DFT results

Rb2LiLuCl6 [R-3m], on the lattice of Cs2LiLuCl6
functional: hybrid DFT (HSE06)
theoretical band gap: 6.5 eV

ZnO [P63/mmc]
functional: PBE+D3(BJ)
volume per atom: 14 Å3/atom
expt.: ZnO (P63mc): volume 11.90 Å³/atom (293 K, diffraction)

Fe3Pt2Ni3 [P4mm]
functional: MACE-MPA-0 (machine-learned potential)
remark: without LO-TO splitting
ω_max(Γ): 239 cm^-1

LaAgO2 [R-3m]
functional: DFT-PBEsol
single-crystal elastic constant C33: 196.3 GPa
single-crystal elastic constant C44: 9.14 GPa
Poisson's ratio νH in the Hill approximation: 0.388

AlGaAsP [Pmm2], (010)-plane biaxial strain: -2.4%
functional: HSE06@PBE
theoretical band gap: 1.7 eV

B1 YN
functional: PET-OMat-S (machine-learned potential)
volume per atom: 15 Å3/atom
expt.: volume 14.50 Å³/atom (diffraction)

YIn4N5 [C2/m]
functional: MACE-MPA-0 (machine-learned potential)
modulus of rigidity (Hill average): 84.73 GPa
Hill-averaged Young's modulus: 214.5 GPa
Poisson's ratio νH in the Hill approximation: 0.266
polycrystalline longitudinal elastic wave velocity vl: 5.889 km/s
transverse sound velocity vt of the polycrystalline aggregate: 3.325 km/s
Debye temperature from elastic constants: 463.6 K

TiSeTe [Pm], on the lattice of MoSeTe
functional: PBE+D3(BJ)
average distance from each atom to its closest neighbor: 2.581 Å
mean bond length between the Ti site and its 8 nearest neighbours: 2.814 Å

LuAgS2 [I41/amd], (100)-plane biaxial strain: -1.6%
functional: HSE06@PBE
theoretical band gap: 1.8 eV

InGaAlAs3 [P3m1]
functional: GFN1-xTB (tight binding)
single-crystal elastic constant C44: 12.63 GPa
Poisson's ratio νH in the Hill approximation: 0.367
theoretical Vickers hardness (Hv, empirical model): 2.659 GPa
polycrystalline longitudinal elastic wave velocity vl: 4.072 km/s
transverse sound velocity vt of the polycrystalline aggregate: 1.865 km/s
Debye temperature from elastic constants: 217.4 K

NaSb [Fm-3m]
functional: PET-OMat-S (machine-learned potential)
volume per atom: 31 Å3/atom
expt.: NaSb (P21/c): volume 29.80 Å³/atom (diffraction)

Al2InN3 [P-3m1], (0001)-plane biaxial strain: -1%
functional: PET-OMat-S (machine-learned potential)
volume per atom: 10 Å3/atom

TaSiC2 [P63mc]
functional: DFT (LDA)
density of states within about 0.2 eV of the Fermi energy: 0.355 states/eV per atom

kutnohorite CaMnC2O6
functional: DFT-PBEsol
theoretical band gap: 2.1 eV

CrZr2N3 [I4/mmm]
functional: MACE-MPA-0 (machine-learned potential)
remark: without LO-TO splitting
ω_max(Γ): 569 cm^-1

CsCl-type InRh
functional: CHGNet 0.3.0 (machine-learned potential)
remark: without LO-TO splitting
ω_max(Γ): 94 cm^-1